Calculated properties

InVO2 (R-3m, No. 166)
functional: LDA
remark: doubtful
E_form: -1.99 eV atom⁻¹

L12 AlPt3, -2.25% [111] uniaxial strain, lateral dimensions fixed
functional: r²SCAN+SOC
mean density of states in a window of roughly ±0.2 eV centred on EF: 0.589 states/eV per atom
average electron speed at the Fermi level: 3.740 10⁵ m/s
strain energy: 10.15 meV/atom
uniaxial stress σ (positive in tension): -10.24 GPa

Y3PtAl3Sn2 (P-62m)
functional: HSE06
V/N: 21.8 Å³/atom

zinc orthotitanate (Zn2TiO4) (Imma, No. 74)
functional: PBEsol
V/N: 10.8 Å³/atom
lab value: Zn2TiO4 (P4322): volume = 10.81 Å³/atom (diffraction)

TiAs (P-6m2), -2% biaxial strain in the (0001) plane
functional: HSE06
mean density of states in a window of roughly ±0.2 eV centred on EF: 0.203 states/eV per atom
spin polarization P close to the Fermi level: 13.06 %
max. atomic spin moment ms: 0.691 μB
strain energy: 9.013 meV/atom
mean in-plane stress (negative in compression): -4.379 GPa

SrBaKRbBr6 (R3, No. 146)
functional: r2SCAN
average electron effective mass: 0.40 m0

iodyl fluoride (IO2F) (Cc, No. 9), (010) in-plane biaxial strain of +3%
functional: QSGW
computed lowest direct band-gap energy E_dir: 5.051 eV

CdGa2Se4 (P-42m), on the lattice of CdGa2S4
functional: HSE06
computed band gap Eg: 2.35 eV
lab value: unstrained CdGa2Se4 (defect chalcopyrite, I-4): band gap = 2.43 eV (298 K)

CdPb2S3 (P-3m1, No. 164)
functional: WC
hole conductivity effective mass (directional harmonic mean): 0.459 m0

AlZnCuNi (Cmm2, No. 35)
functional: r²SCAN+rVV10
mean density of states in a window of roughly ±0.4 eV centred on EF: 0.348 states/eV per atom

W2NbTaC2 (Pm, No. 6)
functional: SevenNet-0 (machine-learned potential)
remark: without LO-TO splitting
ω_max(Γ): 616 cm^-1

SnHgPb3S5 (R3m, No. 160)
functional: PBEsol
lowest Γ-point phonon frequency excluding acoustic modes (imaginary reported as negative): 33.14 cm^-1

Nb2Hf2CN (Cmmm, No. 65)
functional: PET-OMAD-S (machine-learned potential)
remark: without LO-TO splitting
ω_max(Γ): 668 cm^-1

AlIn5N3P3 (P3m1, No. 156)
functional: HSE12s
computed band gap Eg: 0.00 eV

zinc molybdate (ZnMoO4) (P2/c, No. 13)
functional: r2SCAN
remark: doubtful: two programs disagree under PBEsol
directionally averaged lattice thermal conductivity κL at 300 K: 3.731 W/m-K
average κL at 300 K (isotopically pure): 3.763 W/m-K

Fe4YMg (F-43m, No. 216)
functional: r2SCAN
V/N: 15.7 Å³/atom